## β-quartz GeO<sub>2</sub> (space group P6<sub>2</sub>22)
DFT-PBE results
average high-frequency dielectric constant: 2.804
observed: GeO2 (P42/mnm): electronic permittivity = 4.1 (in the basal plane)